{"formula": "Heusler MnCo2Si", "sg": "Fm-3m", "xc": "PBE", "magnetization M [μ_B/atom]": 1.2, "lab value": "saturation moment per atom 1.268 μB (L2_1 full Heusler, 4 K, neutron diffraction)"}
{"formula": "(110) orthorhombic FeCo3B2 surface", "sg": "Fmm2", "case": "t_film = 3.6 Å", "xc": "r2SCAN", "magnetization M [μ_B/atom]": 1.2}
{"formula": "α-MnTe", "xc": "PBEsol", "remark": "not the ground state", "magnetization M [μ_B/atom]": 2.1}
{"formula": "trigonal Pr2O3", "sg": "P-3m1", "xc": "WC", "magnetization M [μ_B/atom]": 0.8}
{"formula": "In2TeSe", "case": "slab model of the (110) surface, roughly 9 Å in thickness, a {100} face of the cubic parent, outermost indium substituted with manganese", "xc": "PBE", "magnetization M [μ_B/atom]": 0.8}
{"formula": "Fe2CoNi", "sg": "P4/mmm", "case": "(110) surface, 8.1 Å film", "xc": "r2SCAN", "magnetization M [μ_B/atom]": 2.1}
{"formula": "Fe2Ni", "sg": "Cmme", "xc": "PBEsol", "magnetization M [μ_B/atom]": 1.8}
{"formula": "(100) orthorhombic MgCoO2 surface", "sg": "Pmn21", "case": "t_film = 6.6 Å", "xc": "PBE", "remark": "not the ground state", "magnetization M [μ_B/atom]": 0.8}
{"formula": "orthorhombic Fe2Co", "sg": "Fmmm", "xc": "PBEsol", "magnetization M [μ_B/atom]": 2.2}
{"formula": "Cr3AlO4Cl4", "sg": "Amm2", "xc": "rev-vdW-DF2", "magnetization M [μ_B/atom]": 0.8}
{"formula": "tetragonal VFePd3Ni3", "sg": "P-4m2", "xc": "PBEsol", "magnetization M [μ_B/atom]": 0.7}
{"formula": "tetragonal HfCoNiSi2", "sg": "I-4m2", "xc": "RPBE", "magnetization M [μ_B/atom]": 0.1}